Formula, Symmetry, Case, Functional, Mean atomic volume [Å³/atom], lab value
SrMgHF3, Cmc21, -, r²SCAN, 13, -
Cl3 Ga1 Te2 Zn2, Cm, -, r2SCAN+rVV10, 28, -
Ti1 Zn1 Zr2, P4/mmm, spin polarization neglected, r²SCAN, 20, -
Cl3 Ir1 La1 Y2, P2₁/m, -, r²SCAN, 29, -
tetradymite-type Bi₂Te₂Se, R3̄m, -, r2SCAN+D4, 33, -
O6 Ta2 Y1, Pmn2₁, -, r²SCAN, 13, -
Br4 Ca1 Pb1 Sb2, P3m1, -, r2SCAN+rVV10, 34, -
Ca1 O6 Pb1 Te1, P312, -, HSE06, 14, -
In1 Na3 P2, P2₁/c, -, r²SCAN, 22, volume = 22.15 Å³/atom (diffraction)
P3 Re1, Pnma, -, r²SCAN, 16, -
Ba1 Rh1, Cmcm, -, r²SCAN, 30, -
Nb1 Re1 Ti2, Fm3̄m, -, r²SCAN, 16, -
Au3 Rb2, P4₃32, -, r²SCAN, 30, Au3 Rb2 (Immm): volume = 28.51 Å³/atom (diffraction)
Ba2N2Te, C2/m, -, r2SCAN+D3, 28, -
P1 Pb3 Zr5, P6₃/mcm, -, r²SCAN, 22, -
proustite Ag₃AsS₃, -, -, r²SCAN, 22, "volume = 20.85 Å³/atom (63 K, diffraction)"
Ba3 H2 O5 Sc2, I4/mmm, -, r2SCAN+rVV10, 16, -
Rb4 Sb2 Zn1, R3̄m, -, r2SCAN+rVV10, 46, -
La3Th, Pmmm, -, r²SCAN, 35, -
B2 C1 Co2 La1, I4/mmm, spin polarization neglected, r²SCAN, 11, -
BaAl4O7, Pnma, -, r2SCAN+rVV10, 13, -
B1 C2 Ca2 Li1, P4₂/mnm, -, r²SCAN, 15, -
Rb7Au5O2, Immm, -, r²SCAN, 31, volume = 31.53 Å³/atom (diffraction)
Tl4BSe3Br, R3m, -, r²SCAN, 31, -